Simulation summary

Compound & Symmetry & Case & Method & Remark & Result & experiment \\
\hline
GaAl7N2As6 & Pm, no. 6 & - & OFR2 & - & density of states within about 0.4 eV of the Fermi level 0.099 states/eV per atom & - \\
MoW5Ir4Ni2 & Cm & -2.4% biaxial strain in the (001) plane & SOGGA & - & density of states within about 0.4 eV of the Fermi level 0.715 states/eV per atom & - \\
YbMnSb2 & P4/nmm, no. 129 & parallel spin configuration & BLYP & 4f moments left out & density of states within about 0.4 eV of the Fermi level 0.639 states/eV per atom; spin polarisation near the Fermi level -28.15 %; largest spin moment on one atom 3.565 μB & YbMnSb2 (orthorhombic Pnma): ordered moment = 3.17 μB (single crystal, for Mn, single-crystal neutron diffraction) \\
Ni5Sn & R32, no. 155 & non-spin-polarized & PBEsol & - & density of states within about 0.4 eV of the Fermi level 1.528 states/eV per atom; energy relative to the ferromagnetic start 0.03 meV per Ni atom & - \\
NbSeTe & P1, no. 1 & - & r2SCAN+D3(BJ) & - & density of states within about 0.4 eV of the Fermi level 0.562 states/eV per atom & - \\
Ti6C3S2 & C2/m, no. 12 & +2% equibiaxial strain in (100) & LDA & - & density of states within about 0.4 eV of the Fermi level 0.548 states/eV per atom & - \\
SnHg5S3TeSe2 & Cm, no. 8 & - & LAK & - & density of states within about 0.4 eV of the Fermi level 0.192 states/eV per atom & - \\
Ta2NbW5 & Cmmm & - & PBEsol & - & density of states within about 0.4 eV of the Fermi level 0.519 states/eV per atom; shear modulus (Hill average) 116.7 GPa; Young's modulus (Hill average) 306.9 GPa; Poisson's ratio (Hill average) 0.315; longitudinal speed of sound in a polycrystal 4.967 km/s; transverse speed of sound in a polycrystal 2.579 km/s & - \\
MnTi2Se4 & C2/m, no. 12 & parallel spin configuration & WC & - & density of states within about 0.4 eV of the Fermi level 0.543 states/eV per atom; spin polarisation near the Fermi level -20.24 %; largest spin moment on one atom 3.795 μB & - \\
Ta4Nb7 & P-1, no. 2 & -1.5% equibiaxial strain in (001) & PBEsol & - & density of states within about 0.4 eV of the Fermi level 1.373 states/eV per atom; energy relative to the unstrained cell 4.598 meV/atom; mean in-plane stress, positive in tension -2.890 GPa & - \\
TiSn3SSe7 & Pm & - & OFR2 & - & density of states within about 0.4 eV of the Fermi level 0.280 states/eV per atom & - \\
PtTeO & P4/mmm, no. 123 & - & LDA & - & density of states within about 0.4 eV of the Fermi level 0.563 states/eV per atom & - \\
ZrNb3Se8 & R-3m & - & r2SCAN & - & density of states within about 0.4 eV of the Fermi level 0.510 states/eV per atom & - \\
SnSTe & Pmna, no. 53 & - & r2SCAN+rVV10 & doubtful: a label or description may not fit the structure that was computed & density of states within about 0.4 eV of the Fermi level 0.155 states/eV per atom; energy relative to the Aem2 order -33.30 meV/atom & - \\
Cu9In2Ge & I4/mmm, no. 139 & I4/mmm ordering, 56% unlike pairs & HSE06 & doubtful & density of states within about 0.4 eV of the Fermi level 0.211 states/eV per atom & - \\
FeMoCo16 & C2/m, no. 12 & - & HISS & - & density of states within about 0.4 eV of the Fermi level 0.222 states/eV per atom; spin polarisation near the Fermi level 13.94 %; largest spin moment on one atom 3.291 μB & - \\